Calculated properties

Crystal & Symmetry & Case & Method & Result & lab value \\
\hline
ZnTlAsSe & R3m & - & optB88-vdW & near-Fermi-level density of states (DOS, window half-width ≈ 0.2 eV) 0.044 states/eV per atom & - \\
WSnS2Se2 & P-3m1 & - & BEEF-vdW & near-Fermi-level density of states (DOS, window half-width ≈ 0.2 eV) 0.266 states/eV per atom & - \\
HfAg2Zn & Fm-3m & - & MS0 & near-Fermi-level density of states (DOS, window half-width ≈ 0.2 eV) 0.343 states/eV per atom; Fermi-surface average of v_F 6.641 10⁵ m/s & - \\
FeAu3 & Pmmn & - & hybrid DFT (HSE06) & near-Fermi-level density of states (DOS, window half-width ≈ 0.2 eV) 0.269 states/eV per atom; near-E_F spin polarization -3.96 %; maximum local spin moment 3.634 Bohr magnetons & FeAu3 (alloy, Fm-3m): ordered moment = 3 μB (for Fe, SQUID magnetometry) \\
HfNiP & P63/mmc & - & SCAN & near-Fermi-level density of states (DOS, window half-width ≈ 0.2 eV) 0.458 states/eV per atom & - \\
ordered LaNiGe0.5Si0.5 & P-6m2 & - & DFT (LDA) & near-Fermi-level density of states (DOS, window half-width ≈ 0.2 eV) 0.899 states/eV per atom; shear modulus (VRH average) 30.26 GPa; Young's modulus (Voigt–Reuss–Hill average) 82.78 GPa; C11 152.3 GPa; C12 110.0 GPa; C13 69.43 GPa & - \\
SiGe4C & P3m1 & at 3 GPa & GFN1-xTB (tight binding) & near-Fermi-level density of states (DOS, window half-width ≈ 0.2 eV) 0.114 states/eV per atom & - \\
Ti2NbCu & Fm-3m & on the lattice of Ti2NbPd & AM05 & near-Fermi-level density of states (DOS, window half-width ≈ 0.2 eV) 0.958 states/eV per atom; Fermi-surface average of v_F 2.659 10⁵ m/s & - \\